[HSE] Ba₂TaO₄ (I4/mmm, tetragonal): lowest optical phonon frequency at Γ (imaginary shown as negative) = 85.69 1/cm
[GGA-PBEsol] Cu₃SbTe₄ (I4̄2m, tetragonal) (remark: without LO-TO splitting): highest-frequency Γ mode without LO–TO splitting = 187 1/cm
[SG4] RbKSe₆ (C2/m, monoclinic): DOS near E_F (about ±0.2 eV) = 0.839 states/eV per atom
[GGA-PBEsol] AgCd₂GaSe₂S₂ (Fmm2, orthorhombic): bulk modulus B = 60 GPa
[GGA-PBEsol] Ga₂S₂Se (I4₁md, tetragonal): ω_max(Γ) of the simulation cell = 383.9 1/cm
[SevenNet-l3i5 (machine-learned potential)] TiPdZnAl (F-43m): lowest optical phonon frequency at Γ (imaginary shown as negative) = 111.8 1/cm
[r²SCAN] Zn4SSe3 (P3m1) (remark: without LO-TO splitting): highest-frequency Γ mode without LO–TO splitting = 316 1/cm
[HSE] AgAuNi10 (C2/m) (remark: doubtful: the cell isn't fully relaxed): volume = 12.5 Å³ per atom
[GGA-PBEsol] BaSrAu2Si4P6 (Pm): volume = 22.0 Å³ per atom
[HSE] BaCu₂GeSe₄ (I222, orthorhombic), under biaxial strain of -0.75% in the (001) plane: calculated energy gap = 1.22 eV [lab value: unstrained BaCu2GeSe4 (P31): band gap = 1.91 eV (powder, optical)]
[GFN1-xTB (tight binding)] GaAlPAs (R3m), -3% uniaxial strain along [0001]: lowest optical phonon frequency at Γ (imaginary shown as negative) = 55.33 1/cm
[GGA-PBEsol] InB3N4 (P-43m), -1% biaxial strain in the (111) plane: strain-induced change in total energy = 2.911 meV/atom, ⟨σ_∥⟩ (tension positive) = -5.549 GPa
[GGA-PBEsol] Sr₂PdSe (R3̄m, rhombohedral) (remark: doubtful): mean clamped-ion dielectric constant = 11.66, average lattice thermal conductivity at 300 K = 2.914 W m-1 K-1, κ_L perpendicular to c at 300 K = 2.664 W m-1 K-1, phonon thermal conductivity along the c-axis at 300 K = 3.414 W m-1 K-1, directionally averaged lattice thermal conductivity at 300 K without isotope scattering = 2.960 W m-1 K-1, long-wavelength index of refraction (isotropic average) = 3.414
[HSE] BaSnO₃ (Imma, orthorhombic): heat of formation = -2.25 eV per atom
[HSE] Al₄NP₂Sb (P4̄m2, tetragonal), under biaxial strain of +0.8% in the (110) plane: volume = 19.2 Å³ per atom
[r²SCAN] ZrAgAl (I4mm, tetragonal): ρ(300 K) = 15.8 μΩ cm
[r²SCAN] TaNbPd₃ (Cmcm, orthorhombic), lattice fixed to that of TaNbAu₃ (remark: without LO-TO splitting): highest-frequency Γ mode without LO–TO splitting = 192 1/cm
[GGA-PBEsol] Ta₂Nb₃WC₄ (Pm, monoclinic): bulk modulus B = 284 GPa
[GGA-PBEsol] YGaO₃ (R32, rhombohedral): lowest optical phonon frequency at Γ (imaginary shown as negative) = 128.3 1/cm, mean clamped-ion dielectric constant = 4.464, average lattice thermal conductivity at 300 K = 3.063 W m-1 K-1, κ_L perpendicular to c at 300 K = 3.373 W m-1 K-1, phonon thermal conductivity along the c-axis at 300 K = 2.443 W m-1 K-1, directionally averaged lattice thermal conductivity at 300 K without isotope scattering = 3.064 W m-1 K-1
[v2-sregTM] VZn₂ (P6/mmm, hexagonal), lattice fixed to that of VCu₂: DOS near E_F (about ±0.2 eV) = 0.829 states/eV per atom, average Fermi velocity = 3.543 10⁵ m/s, spin polarisation in the vicinity of the Fermi level = 32.00 %, largest atomic spin magnetic moment = 1.148 μ_B
[M08-SO] NS₂O (P1̄, triclinic): calculated E_g (direct) = 6.024 eV
[GGA-PBEsol] In₂SnS (I4̄2d, tetragonal), uniaxial [110] strain of +2.25%: strain-induced change in total energy = 2.201 meV/atom, axial stress under uniaxial loading (tensile positive) = 1.024 GPa
[r2SCAN+D3(BJ)] TlAlPAs (P4̄m2, tetragonal): volume = 24.6 Å³ per atom
[r2SCAN+D3(BJ)+SOC] VNb2CN2 (I4/mmm): calculated energy gap = 0.00 eV